Calculated properties

Formula & Space group & Case & Method & Remark & Result & measured \\
\hline
Ru2CoNi2Al3 & #160 & +3% strain along the [1-100] axis, no transverse cell relaxation & r²SCAN & - & magnetization M 0.36 Bohr magnetons per atom & - \\
VRhCoPt & #47 & - & MACE-MPA-0 (machine-learned potential) & - & volume per atom 13.4 Å³/atom & - \\
Ba2SrSn2O7 & #139 & - & r²SCAN & - & formation energy -2.58 eV/atom & - \\
Cs3RbO2 & #115 & - & PBEsol & - & theoretical Eg (direct) 1.728 eV & - \\
IrCo2CuGa4 & #166 & - & MACE-MPA-0 (machine-learned potential) & - & modulus of rigidity (Hill average) 31.17 GPa; E_VRH 87.98 GPa; elastic stiffness c11 230.8 GPa; elastic stiffness c12 139.3 GPa; elastic stiffness c13 118.8 GPa; elastic stiffness c33 276.3 GPa & - \\
Co3Ni4 & #12 & - & PET-OMat-S (machine-learned potential) & - & volume per atom 10.8 Å³/atom & - \\
K2RbAsF6 & #225 & - & PET-MAD-S 1.6 (machine-learned potential) & - & formation energy -2.59 eV/atom & - \\
TaVIr2 & P4/mmm & P4/mmm order with 100% unlike pairs & v2-sregTM & - & N(E) within ~0.4 eV of EF 0.962 states/eV per atom & - \\
La2Co2PbGe3Si2 & #46 & - & HSE06 & doubtful: it includes the strain energy of another functional's geometry & formation energy -0.43 eV/atom & - \\
NSe2 & Im-3 & - & HSE06+D3(BJ) & - & theoretical Eg (direct) 0.636 eV & - \\
Co3Au7 & C2/m & - & PBEsol & - & N(E) within ~0.2 eV of EF 1.181 states/eV per atom; spin polarization near the Fermi level -76.28 %; maximum local spin moment 1.839 μ_B & - \\
ScPdNiGa & F-43m & - & MACE-MPA-0 (machine-learned potential) & - & formation energy -0.69 eV/atom & - \\
Au2HgGeS4 & #31 & - & WC & - & conduction-band effective mass 0.43 m₀ & - \\
Ag2SnSbSe4 & #10 & biaxial ε∥ = -3.6%, (001) plane & PBEsol & - & N(E) within ~0.2 eV of EF 0.206 states/eV per atom; strain energy 16.35 meV per atom; direction-averaged in-plane stress σip (positive for tension) -3.348 GPa & - \\
FePtPd3Ni3 & #25 & - & LDA & - & magnetization M 0.76 Bohr magnetons per atom & - \\
NiAu2 & #12 & at p = 16 GPa & HSE06 & - & theoretical electronic band gap 0.00 eV & - \\
NaLuAg2Cl6 & R3 & at 6 GPa & MACE-MPA-0 (machine-learned potential) & - & elastic stiffness c44 12.29 GPa; Hill-averaged Poisson ratio 0.428; polycrystalline longitudinal elastic wave velocity vl 3.824 km s⁻¹; S-wave velocity of the polycrystalline material 1.356 km s⁻¹; Debye temperature (elastic) 163.3 K & - \\
HgInGa4Se8 & #111 & - & PBEsol & - & N(E) within ~0.4 eV of EF 0.289 states/eV per atom & - \\
CuCdAlSe3 & #8 & - & SevenNet-l3i5 (machine-learned potential) & without LO-TO splitting & top zone-centre optical mode 351 cm^-1 & - \\
Cu3NbSeTe3 & #160 & - & MGGAC & - & conduction-band effective mass 1.06 m₀ & - \\
GaAl6BN8 & #156 & - & PBEsol & - & static dielectric constant 11.4 & - \\
MgCd2Zn3Te6 & #8 & biaxial ε∥ = -0.75%, (010) plane & HSE06 & - & theoretical electronic band gap 1.87 eV & - \\
urea (CH4N2O) & #113 & - & HISS & - & theoretical Eg (direct) 7.485 eV; hole effective mass (harmonic mean over directions) 4.562 m₀ & optical gap 6.18 eV (optical data) \\
TaMo6 & #166 & - & HISS & - & N(E) within ~0.2 eV of EF 0.368 states/eV per atom; ΔE relative to I4/mmm 18.54 meV per atom & - \\
PbTe & #186 & using the HgTe cell parameters & r²SCAN & - & lowest optical-branch frequency at the BZ center (negative for an imaginary mode) -43.46 cm^-1 & - \\
Zr4Si5Ge3 & Cm & - & rMS-RPBEl & doubtful: it includes the strain energy of another functional's geometry & formation energy -0.63 eV/atom & - \\
B1 RbF & - & -2% [110] uniaxial strain & GW (G₀W₀@PBEsol) & - & theoretical electronic band gap 9.09 eV & unstrained RbF (Fm-3m): band gap 10.3 eV \\
BaLi2HfSe4 & #121 & - & PBEsol & - & conduction-band effective mass 0.76 m₀ & - \\
Cr3P4 & #71 & - & PBEsol & - & crystal density 5.591 g/cm3; ⟨dNN⟩ 2.318 Å; length of lattice vector a 2.934 Å; lattice parameter b 3.066 Å; unit-cell parameter c 18.48 Å; mean first-shell distance at the Cr site 2.411 Å & - \\
S & P3221 & +4.5% biaxial strain in the (11-20) plane, other dimensions held & MACE-MPA-0+D3(BJ) (machine-learned potential) & - & strain energy 16.38 meV per atom; direction-averaged in-plane stress σip (positive for tension) 2.026 GPa & - \\
PtAu2Fe4 & #65 & - & MACE-MPA-0 (machine-learned potential) & without LO-TO splitting & top zone-centre optical mode 232 cm^-1 & - \\
CaCuCl4 & #140 & - & AM05 & - & N(E) within ~0.4 eV of EF 0.395 states/eV per atom & - \\